DFT results

| Compound | Symmetry | Case | lab value | Functional | Remark | Result |
|---|---|---|---|---|---|---|
| MgZnAs2O7 | C2 | C2 order with 33% unlike pairs | - | mBJ | doubtful: the cells may differ in a second way, such as a distortion that only some of them made, so their differences needn't come from the stated change | calculated band gap 4.35 eV |
| NbNi3 | Pm-3m, No. 221 | - | - | MACE-MPA-0 (machine-learned potential) | - | shear modulus (Hill average) 74.85 GPa; Young's modulus (Hill average) 199.6 GPa; elastic constant C11 293.9 GPa; elastic constant C12 151.8 GPa; elastic constant C44 77.50 GPa; Poisson's ratio (Hill average) 0.333 |
| ZrW2 | Fd-3m | -2.4% biaxial strain in the (001) plane | unstrained ZrW2 (Fd-3m): volume = 18.51 Å³/atom (diffraction) | EAM (force field) | - | volume 18.0 Å³ per atom |
| Ag3NbSe4 | Ima2, No. 46 | - | - | PBEsol | - | volume 25.3 Å³ per atom |
| CaAg4Sb2 | R-3m, No. 166 | - | - | PBE | - | density of states within about 0.2 eV of the Fermi level 0.156 states/eV per atom |
| Hf2ZrVSi4 | Pmmm | at 12 GPa | - | r2SCAN | - | density of states within about 0.2 eV of the Fermi level 0.509 states/eV per atom |
| ZrSe2 (zirconium diselenide) | - | ultrathin sheet, uniaxial ΔL/L0 = +6% along the in-plane direction orthogonal to a shortest lattice vector | - | r2SCAN | - | electron affinity 5.14 eV |
| SnGeSSe | - | sheet, +1% biaxial strain in its plane | - | LDA | - | mean distance to the nearest neighbour 2.521 Å; height between the outermost atoms 2.614 Å; shortest distance from Sn to its first shell of neighbours 2.541 Å; longest distance from Sn to its first shell of neighbours 2.781 Å |
| CoWP | Pnma | +1.2% biaxial strain in the (001) plane | - | PBEsol | - | density of states within about 0.4 eV of the Fermi level 0.633 states/eV per atom |
| α-GeTe | R3m | - | bulk modulus = 35 GPa (synchrotron powder XRD in a diamond anvil cell) | PET-OMAD-S (machine-learned potential) | - | bulk modulus 40 GPa |
| Ba2SrTi3O9 | Cmm2, No. 35 | biaxially strained by -3.6% in the (010) plane | - | rigid-ion Morse (force field) | - | volume 12.0 Å³ per atom |
| Ga3PSb2 | I-4m2 | on the lattice of In3PSb2 | - | PBE | without LO-TO splitting | highest zone-center phonon frequency 237 cm⁻¹ |
| TiSn2S4Se2 | P-3m1, No. 164 | - | - | PBE+D3(BJ) | - | volume 22.2 Å³ per atom |
| VO2 | - | sheet | - | PBE | - | net magnetic moment 0.23 μB per atom |
| ordered In0.2Ga0.8As | R3m, No. 160 | - | - | PET-OMat-S (machine-learned potential) | - | lowest optical phonon at the zone centre (negative if imaginary) 35.12 cm⁻¹ |
| orthorhombic Sb2Se3 | Pnma | +1% biaxial strain in the (100) plane | - | PBE+D3(BJ) | - | hole mass (harmonic mean over directions) 0.442 m_e; energy relative to the unstrained cell 1.282 meV/atom; mean in-plane stress, positive in tension 0.795 GPa |
| Nb2TiVO8 | Pmmm, No. 47 | biaxially strained by -1.5% in the (001) plane | - | PBEsol | - | volume 10.7 Å³ per atom |
| BiSbTe3 | P2_1/m, No. 11 | - | - | PBE+D3(BJ) | - | volume 32.7 Å³ per atom |
| hexagonal sodium bismuthide | P6_3/mmc, No. 194 | - | - | PBEsol+D4 | without LO-TO splitting | highest zone-center phonon frequency 187 cm⁻¹ |
| rock-salt LiCl | Fm-3m | +2% biaxial strain in the (110) plane | - | LDA | - | lowest optical phonon at the zone centre (negative if imaginary) 181.8 cm⁻¹ |
| V2AlC MAX phase | P63/mmc | - | - | LDA | - | density of states within about 0.2 eV of the Fermi level 0.555 states/eV per atom |
| TaN (tantalum mononitride) | P6_3/mmc, No. 194 | - | TaN (phase not stated): bulk modulus = 288 GPa | PBEsol | - | bulk modulus 364 GPa |
| Hf3CN2 | Immm | - | - | PBE | - | formation energy -1.57 eV per atom |
| Ba3HfTi2O9 | Cm | -1.5% biaxial strain in the (001) plane | - | PBEsol | - | volume 12.9 Å³ per atom |
| rock-salt lead(II) telluride | - | biaxially strained by +0.5% in the (001) plane | - | PBE | - | energy relative to the unstrained cell 0.569 meV/atom; mean in-plane stress, positive in tension 0.537 GPa |
| YInAlN3 | P-3m1, No. 164 | P-3m1-ordered, unlike-pair fraction 0% | - | PBE0 | doubtful: it includes the strain energy of another functional's geometry | energy relative to the P3m1 order -1.619 meV/atom |
| Ga3PAsSb | Imm2, No. 44 | uniaxial strain ∥ [001]: +2.4% | - | PBE+D3 | - | hole mass (harmonic mean over directions) 0.075 m_e |
| Mg3Cd2ZnSe6 | P1, No. 1 | Cm-ordered, unlike-pair fraction 40% | - | HSE06@PBE | - | calculated band gap 2.45 eV |
| half-Heusler VFeSb | - | - | - | PBE | - | bulk modulus 160 GPa |
| AuGa2 | Fm-3m, No. 225 | - | - | AM05+SOC | - | density of states within about 0.2 eV of the Fermi level 0.314 states/eV per atom; mean Fermi velocity 10.66 10⁵ m/s |
| WS2 (tungsten disulphide) | - | ultrathin sheet, strained +2.4% along both in-plane axes | - | GLLB-SC | - | calculated band gap 1.98 eV |
| CsBiO2 | P4mm, No. 99 | - | - | LDA | - | density 7.243 g/cm³; mean distance to the nearest neighbour 2.332 Å; lattice constant a 4.075 Å; lattice constant c 5.162 Å; mean distance from the Bi site to its 4 nearest neighbours 2.180 Å |